| compound | symmetry | case | functional | volume [Å³/atom] | expt. |
|---|---|---|---|---|---|
| plutonium vanadium oxide (PuV4O12) | Pbcn, No. 60 | - | DFT-r2SCAN | 17.1 | - |
| potassium cobalt oxide (K3CoO4) | P213, No. 198 | no spin | r²SCAN+U | 17.0 | - |
| sodium lithium tin telluride (NaLiSn2Te3) | R3m, No. 160 | - | HSEsol | 30.5 | - |
| CoCu7Ga8Al8 intermetallic | F-43m, No. 216 | - | DFT-r2SCAN | 15.5 | - |
| Tm | Fm-3m | - | DFT-r2SCAN | 30.1 | Tm (P63/mmc): volume 30.27 Å³/atom (diffraction) |
| titanium niobium boride (Ti2NbB6) | P6/mmm, No. 191 | - | DFT-r2SCAN | 8.8 | - |
| iron cobalt boride (FeCoB2) | Pmn21, No. 31 | - | DFT-r2SCAN | 7.8 | - |
| PbSnS2 | P21/m | - | r²SCAN+rVV10 | 25.3 | - |
| (NF3)(CF4) | Cm, No. 8 | - | HSE06+D3 | 16.0 | - |
| GaAl4As5 | P21 | - | DFT-HSE06 | 22.9 | - |
| strontium ruthenium oxide (Sr2Ru2O7) | Cmc21, No. 36 | - | DFT-r2SCAN | 12.9 | - |
| ZnGa2Te2Se2 | C2 | - | r²SCAN+rVV10 | 27.0 | - |
| orthorhombic GeS | Pnma | - | r²SCAN+D4 | 21.0 | volume 20.48 Å³/atom (diffraction) |
| thallium(I) orthovanadate (Tl3VO4) | P63, No. 173 | - | DFT-r2SCAN | 21.5 | - |
| IrSbS3 | Pnma | - | HSE06+D3 | 18.6 | - |
| Th3PoO8 | R-3m, No. 166 | - | DFT-HSE06 | 14.2 | - |
| In2TiSe5 | P-1 | - | r²SCAN+rVV10 | 25.4 | - |
| tristrontium tungstate (Sr3WO6) | P21/c, No. 14 | - | r²SCAN+U | 14.8 | - |
| YZnGa intermetallic | P63mc, No. 186 | - | revTPSS | 19.5 | - |
| strontium lead oxide (Sr4PbO5) | C2/m, No. 12 | - | DFT-r2SCAN | 17.3 | - |
| lead zirconate (PbZrO3) | R3m, No. 160 | - | DFT-HSE06 | 14.7 | PbZrO3 (Pbam): volume 14.25 Å³/atom (300 K, diffraction) |
| Be3TeSe2 | Cc | - | r²SCAN+rVV10 | 18.8 | - |
| calcium tin telluride (Ca4SnTe5) | R-3m, No. 166 | - | r²SCAN+rVV10 | 32.1 | - |
| Sr3TeO6 | P21/c | - | DFT-HSE06 | 14.8 | Sr3TeO6 (P-1): volume 14.36 Å³/atom (296 K, diffraction) |